DFT results

cubic F3HgNi (Pm-3m), magnetic ordering: ferromagnetic / DFT (PBEsol) / net spin moment 0.41 Bohr magnetons per atom
orthorhombic MgTe2Zn (Pmn21) / DFT-LDA (remark: doubtful: it includes the strain energy of another functional's geometry) / ΔHf -0.59 eV per atom
tetragonal TlInTe2 (I4/mcm) / SevenNet-l3i5 (machine-learned potential) (remark: without LO-TO splitting) / ω_max(Γ) 163 1/cm
monoclinic CdMgS4Zn2 (Cm) / PBEsol+D3(BJ) / calculated energy gap 1.90 eV
PbTiO3 (Amm2) / DFT (PBEsol) / volume 12.3 Å³ per atom [experiment: PbTiO3 (P4mm): volume = 12.62 Å³/atom (298 K, diffraction)]
Sr2PbNbO6 (P4/mmm) / r2SCAN meta-GGA / volumetric mass density 6.417 g/cm³ / mean distance to the closest neighbouring atom 2.213 Å / lattice parameter a 4.180 Å / cell parameter along the c axis 8.461 Å / average distance from the Pb site to its 6 nearest neighbors 2.164 Å
orthorhombic CoGeSi2Sr2 (Fmmm) / DFT (PBE) / net spin moment 0.00 Bohr magnetons per atom
tetragonal O6RuSnSr2 (I4/m), [001] axis strained uniaxially by -0.8% / SevenNet-0 (machine-learned potential) / strain energy 0.462 meV atom⁻¹ / uniaxial stress (tension positive) -1.407 GPa
trigonal AsClTi (P3m1) / PBE+D3(BJ) / lattice parameter a 3.457 Å / cell parameter along the c axis 5.896 Å / volumetric mass density 4.306 g/cm³ / mean distance to the closest neighbouring atom 2.501 Å / shortest Cl nearest-neighbour distance 2.553 Å / distance from Cl to its farthest first-shell neighbor 2.553 Å
hexagonal O4SiSn (P-6m2), lattice parameters set to GeSiO4 values / DFT (PBEsol) / calculated energy gap 4.19 eV
B1 lead monotelluride, biaxially strained by +0.5% in the (001) plane / DFT (PBEsol) (remark: without LO-TO splitting) / ω_max(Γ) 45 1/cm [experiment: unstrained PbTe (rocksalt, Fm-3m): highest zone-centre phonon = 25.81 cm⁻¹ (single crystal, 100 K, inelastic neutron scattering)]
NiAs-type nickel monotelluride, [0001] axis strained uniaxially by -1% / DFT (PBEsol) / near-Fermi-level density of states (DOS, window half-width ≈ 0.2 eV) 0.599 states/eV per atom / strain energy 0.755 meV atom⁻¹ / uniaxial stress (tension positive) -1.309 GPa
cubic Cs2F6GaTl (Fm-3m) / HSE06 hybrid DFT / calculated energy gap 5.99 eV
HfMoCN (P3m1) / DFT (PBEsol) / near-Fermi-level density of states (DOS, window half-width ≈ 0.2 eV) 0.748 states/eV per atom / average vF 3.082 10⁵ m/s
orthorhombic CdSSeZn (Pmm2), biaxially strained by +2.25% in the (100) plane / DFT (PBEsol) / volume 24.1 Å³ per atom
tetragonal Hf3O8Zr (P-42m) / DFT (PBE) / volume 11.3 Å³ per atom